Simulation summary

ordered Ga$_{0.5}$Al$_{0.5}$As [P3m1] (under biaxial strain of +1% in the (0001) plane) was studied in PBEsol, where its volume equals 23.2 Å³ per atom.
Within PET-MAD-S 1.6 (machine-learned potential), SSbSc$_2$ [R3m] is found to have a lowest optical phonon at the zone centre (negative if imaginary) of 157.2 cm⁻¹.
ordered Cd$_{0.75}$Zn$_{0.25}$O [Cmmm] was studied in rMGGAC, where its calculated band gap equals 0.21 eV. In experiments on Cd0.75Zn0.25O (alloy, Fm-3m), the optical gap is 2.8 eV.
Hg$_2$MgTe$_3$ [Imm2] (external pressure of 2 GPa) was studied in HSE06 (remark: without LO-TO splitting), where its highest zone-center phonon frequency equals 264 cm⁻¹.
strontium metavanadate (SrV$_2$O$_6$) [C2/m] (under biaxial strain of +2.4% in the (010) plane) was studied in r2SCAN, where its calculated smallest direct gap equals 3.122 eV.
Within GW (G0W0 from HSE06), ordered PbHg$_2$Se$_{1.5}$S$_{1.5}$ [P1] is found to have a calculated band gap of 2.16 eV.
Within MACE-MPA-0 (machine-learned potential), Cd$_3$LiO$_4$Rb [Cm] (-0.5% axial strain in the [010] direction) is found to have a volume of 16.4 Å³ per atom.
MgPt6Cu [Fm-3m] was studied in PET-OMAD-S (machine-learned potential), where its bulk modulus equals 208 GPa.
ClCs$_4$I$_4$Tl [I4] (uniaxial ε_[100] = +1.6%, ε$_⊥$ = 0) was studied in HSE06, where its calculated band gap equals 4.68 eV.
the lithium thallium zirconium fluoride LiTlZrF6 [No. 149] (at the lattice parameters of LiTlTiF6) was studied in r2SCAN (remark: without LO-TO splitting), where its highest zone-center phonon frequency equals 590 cm⁻¹.
Within MACE-MPA-0 (machine-learned potential), ordered In$_{0.6}$Ga$_{0.4}$As$_{0.8}$Sb$_{0.2}$ [R3m] (under biaxial strain of -1% in the (0001) plane) is found to have a lowest optical phonon at the zone centre (negative if imaginary) of 26.25 cm⁻¹.
Within mBEEF, Nb$_4$Ta$_3$ [I4/mmm] is found to have a density of states within about 0.2 eV of the Fermi level of 1.502 states/eV per atom.